| Formula | Symmetry | System | measured | Method | Remark | Result |
|---|---|---|---|---|---|---|
| Zn2Sn2S3Se | Cm, monoclinic | - | - | GGA-PBEsol | - | calculated energy band gap 0.62 eV |
| K2N3Br | P4/mbm, tetragonal | - | - | HSE06+BSE | - | binding energy of the lowest Q = 0 exciton 2.389 eV; refractive index at 589 nm including excitonic effects 1.787 |
| B3 aluminum antimonide | - | +0.75% shear deformation between [110] and [001] | unstrained AlSb (F-43m): band gap 1.6 eV | HSE | - | calculated energy band gap 1.73 eV |
| SnTaNbSO5 | Cm, monoclinic | - | - | r²SCAN | - | mean nearest-neighbour (NN) separation for oxygen 1.894 Å; mean nearest-neighbour (NN) separation for sulfur 2.344 Å |
| La3YS4 | Cmmm, orthorhombic | - | - | r2SCAN+SOC | - | E_f -2.41 eV atom⁻¹ |
| RbO4Cl | I-42m, tetragonal | - | - | GGA-PBEsol | without LO-TO splitting | highest phonon wavenumber at q = 0 (without LO–TO splitting) 1084 cm-1 |
| ScPtLi2 | P4/mmm, tetragonal | under an applied pressure of 10 GPa | - | GGA-PBEsol | - | volume per atom 14.5 Å3/atom |
| Al5P2As2Sb | Imm2 | - | - | B3LYP | - | calculated lowest direct bandgap 2.403 eV |
| Ta2CSeTe | Cm, monoclinic | - | - | rVV10 | - | volume per atom 19.0 Å3/atom |
| Ba2FeLi | R3m, rhombohedral | - | - | MVS | not the ground state | DOS within ~0.2 eV of EF 1.108 states/eV per atom; average band velocity magnitude at EF 2.086 10⁵ m/s; spin polarization around the Fermi energy -35.74 %; maximum site-projected spin moment 3.294 μB |
| Rb2LiRhBr6 | P-3m1 | +3% uniaxial strain along [11-20], other dimensions held | - | r²SCAN | - | lowest zone-center optical phonon frequency (negative if imaginary) 20.44 cm-1; direction-averaged optical dielectric constant 3.326; directionally averaged long-wavelength refractive index 1.824 |
| LaSeO3Cl | P2_1/m, monoclinic | - | - | r2SCAN+D3(BJ)-ATM | - | direction-averaged optical dielectric constant 2.890; directionally averaged long-wavelength refractive index 1.700 |
| Ti2AlN | R3m, rhombohedral | - | - | PET-OMat-S (machine-learned potential) | - | E_f -1.18 eV atom⁻¹ |
| La4Ti3O12 | R-3, rhombohedral | (0001) plane strained biaxially by +0.75% | unstrained La4Ti3O12 (R-3): band gap 3.9 eV (powder, diffuse reflectance) | HSE | - | calculated lowest direct bandgap 4.507 eV |
| Be2CdSe2Te | Cmc21 | - | - | r2SCAN-L | - | volume per atom 22.2 Å3/atom |
| ZrV3C4 | Pm-3m, cubic | in the TaV3C4 lattice | - | GFN1-xTB (tight binding) | without LO-TO splitting | highest phonon wavenumber at q = 0 (without LO–TO splitting) 1232 cm-1 |
| Mg7Zn | Fm-3m, cubic | - | - | GGA-PBEsol | - | ρ(300 K) 5.7 μΩ-cm |
| Ta2Mo2CN3 | Pmm2 | - | - | r²SCAN | - | DOS within ~0.2 eV of EF 0.345 states/eV per atom |
| ZrRuIrSi2 | I-4m2, tetragonal | - | - | r²SCAN | - | density ρ 9.447 g/cm^3; mean NN distance 2.492 Å; unit cell dimension a 4.020 Å; lattice constant c 9.584 Å; mean bond length between the Ir site and its 4 nearest neighbours 2.355 Å |
| NbMoSi | Fmmm, orthorhombic | - | - | r2SCAN+SOC | - | E_f -0.46 eV atom⁻¹ |
| Sc4TiO8 | C2/m, monoclinic | under biaxial strain of +1.5% in the (010) plane, other dimensions fixed | - | r²SCAN | - | E_strain 5.094 meV/atom; ⟨σ∥⟩ (tension positive) 4.351 GPa |
| LaRhP | I4_1md, tetragonal | - | - | HSE | - | volume per atom 20.3 Å3/atom |
| Ba2InO3F | P4/nmm, tetragonal | (001) plane strained biaxially by -1% | unstrained Ba2InO3F (P4/nmm): band gap 4.28 eV (powder, diffuse reflectance) | GW (G0W0@HSE06) | - | calculated energy band gap 4.20 eV |
| HfZrV10 | C2/m, monoclinic | (001) plane strained biaxially by +0.8% | - | r²SCAN | - | volume per atom 14.9 Å3/atom |
| sulfur dioxide (SO2) | Aea2, orthorhombic | under an applied pressure of 3 GPa | - | HSE06+D3 | - | calculated lowest direct bandgap 4.917 eV |
| V3Ge | P4/mmm, tetragonal | - | V3Ge (Pm-3n): volume 13.48 Å³/atom (diffraction) | HISS | - | volume per atom 13.0 Å3/atom |
| Be3Zn2Se2Te3 | R3m, rhombohedral | - | - | GGA-PBEsol | - | volume per atom 22.2 Å3/atom |
| Cd3HgSTe3 | Pm, monoclinic | under an applied pressure of 6 GPa | - | GGA-PBEsol | without LO-TO splitting | highest phonon wavenumber at q = 0 (without LO–TO splitting) 293 cm-1 |
| Ag2ZnSiS2TeSe | P1, triclinic | - | - | HSE | - | ω_max(Γ) of the simulation cell 497.9 cm-1; alloy formation enthalpy from the C2 parent compounds Ag2ZnSiS2Te2 and Ag2ZnSiS2Se2 4.741 meV/atom |
| ZrTiPd | P4/nmm, tetragonal | (001) plane strained biaxially by +1.6% | - | HSE | - | lowest zone-center optical phonon frequency (negative if imaginary) 80.24 cm-1 |
| ZnScIrPt | F-43m | - | - | r²SCAN | - | E_f -0.85 eV atom⁻¹ |
| tin telluride (SnTe) | Pnma, orthorhombic | - | - | r2SCAN+rVV10 | - | first-shell Sn bond distance (max.) 2.983 Å |